DFT results

Within HSE06+D3(BJ), C27H22N2O in P-1 (at 3 gigapascals) is found to have a calculated VBM–CBM gap of 2.48 eV. W2TiTa2C5 in R3m was studied in DFT-PBEsol (remark: doubtful), where its D(E) averaged from about 0.2 eV below to about 0.2 eV above EF equals 0.362 states/eV per atom. C2N2Se in Cmce was studied in rVV10, where its reciprocal of the direction-averaged inverse hole effective mass equals 1.607 m_0. Mg2Zn3S4Te in R3m was studied in M08-SO, where its calculated VBM–CBM gap equals 2.88 eV. Within DFT-r2SCAN, CaGaP2O8 in C2/m is found to have a formation energy per atom of -2.48 eV atom⁻¹. Measurements on CdGa2O4 (Fd-3m) at ambient pressure find a band gap of 3.5 eV (powder, diffuse reflectance). Within DFT-HSE06, spinel CdGa2O4 (at 4 gigapascals) is found to have a calculated min. direct gap of 3.647 eV, a shear modulus (VRH average) of 60.99 GPa, an isotropic Young's modulus in the Voigt–Reuss–Hill (VRH) scheme of 165.8 GPa, an elastic stiffness constant C11 of 238.4 GPa, an elastic stiffness constant C12 of 174.7 GPa and an elastic stiffness constant C44 of 94.09 GPa. Within rev-vdW-DF2, SbOBr2I in C2/m is found to have a D(E) averaged from about 0.2 eV below to about 0.2 eV above EF of 0.359 states/eV per atom. Within GAM, L12 Mn3Ge ((111) plane strained biaxially by -0.8%) is found to have an average volume per atom of 14.6 Å³ per atom. Within optB88-vdW, MnP2 in P6/mmm (remark: not the ground state; doubtful: this method may have relaxed the cell to another structure than the given one) is found to have a magnetic moment of 0.34 μB/atom. Within DFT-HSE06, Ni4AgAl5 in P4/mmm is found to have a calculated VBM–CBM gap of 0.00 eV. Within DFT (LDA), Fe2MnPdNi4 in P4/mmm is found to have an average volume per atom of 10.8 Å³ per atom. Measurements on Cs2IrF6 (P-3m1) find a volume of 18.78 Å³/atom (296 K, diffraction). Cs2IrF6 in P-3m1 was studied in BLYP, where its average volume per atom equals 20.3 Å³ per atom. Within SevenNet-0 (machine-learned potential), Hf2Se3 in C2/m is found to have an average volume per atom of 22.5 Å³ per atom. Within optB88-vdW, AuInTe2 in I-42d is found to have a formation energy per atom of -0.23 eV atom⁻¹. CdCuO2 in I-42d was studied in PBEsol+SOC, where its D(E) averaged from about 0.2 eV below to about 0.2 eV above EF equals 0.536 states/eV per atom, its largest local spin magnetic moment μ_spin equals 0.538 Bohr magnetons and its maximum absolute site-resolved orbital moment m_orb equals 0.078 Bohr magnetons. Zn2As2O7 in P-1 was studied in DFT-PBEsol, where its extinction coefficient at 193 nm equals 0.518. HfGe in Pnma (in the HfSi lattice) was studied in PET-OMat-S (machine-learned potential), where its incompressibility equals 167 GPa. BaAgN in C2/c was studied in DFT-PBEsol, where its average volume per atom equals 22.0 Å³ per atom. GaGeBi2 in Fm-3m was studied in SevenNet-l3i5 (machine-learned potential), where its formation energy per atom equals 0.20 eV atom⁻¹. fluorite-type LaH2 was studied in r²SCAN-L, where its D(E) averaged from about 0.2 eV below to about 0.2 eV above EF equals 0.321 states/eV per atom and its average Fermi velocity equals 5.028 10⁵ m/s. Within MACE-MPA-0 (machine-learned potential), Ti2TaMo5 in P4/mmm is found to have an incompressibility of 211 GPa. Zr3TiSb4 in P3m1 was studied in DFT-HSE06, where its calculated VBM–CBM gap equals 0.00 eV. Within PET-OMAD-S (machine-learned potential), In2AlP2As in P3m1 ((0001) plane strained biaxially by -0.8%) is found to have an average volume per atom of 24.3 Å³ per atom. W4AuGeC2 in P-6m2 was studied in DFT-PBEsol, where its lowest zone-center optical phonon frequency (negative if imaginary) equals 55.75 cm^-1.